crystal	symmetry	functional	result	measured
Br$_{4}$Cl$_{2}$Rb$_{2}$Se	I4/mmm, #139	r2SCAN+rVV10	electric field gradient (EFG) V$_{zz}$ at rubidium nuclei -0.39 ×10²¹ V/m²; asymmetry parameter of the electric field gradient at Rb 0.00; Rb quadrupolar coupling constant C$_{Q}$ (absolute value) 1.26 MHz; highest NQR transition frequency for Rb 0.628 MHz; electric field gradient (EFG) V$_{zz}$ at selenium nuclei 7.81 ×10²¹ V/m²; asymmetry parameter of the electric field gradient at Se 0.00	-
Pb4O(BO3)(PO4)	P21/c	r²SCAN	calculated minimum vertical gap between the valence and conduction bands 3.38 eV; calculated band gap including spin-orbit coupling 3.02 eV	-
Co2ZnC	R-3m	r²SCAN	absorption cross section per unit volume of a small sphere in water from 400 to 700 nm 12 μm²/μm³; absorption cross section per unit volume of a small sphere in water from 700 to 1350 nm 4.6 μm²/μm³	-
Ga$_{2}$MoTi$_{3}$	Cmmm, #65	r²SCAN	shear modulus μ 73.1 GPa; E 188 GPa; Poisson's ratio ν 0.29; density 6.73 g/cc; bulk modulus (K) 149 GPa; universal elastic anisotropy index 0.82	-
K4As3	Cmcm	r2SCAN+rVV10 shifted to the HSE06 gap	zero-frequency electronic refractive index 2.97; ε$_{∞}$ 8.82; real part of the complex refractive index at 589 nm 1.86; birefringence in the long-wavelength limit 1.108; birefringence at 589 nm 1.394; photon energy at which the direct absorption coefficient reaches 1 μm⁻¹ 0.82 eV	-
AuSiTh	P$\bar{6}$m2, #187	r²SCAN	V/N 22 Å^3/atom	volume = 21.81 Å³/atom (diffraction)
O$_{8}$ScSe$_{2}$V	P2$_{1}$/c, #14	r²SCAN	b-axis hole effective mass 1.9 m_e; valence-band hole effective mass at an angle of 2° to c 2.6 m_e; m* of holes at 2° from the normal to (100) 9.7 m_e	-
Ba$_{2}$Sb	I4/mmm, #139	r2SCAN+rVV10	lightness (L*) 66; a* value -2; b* (CIELAB color) 0.00; C*$_{ab}$ 2	-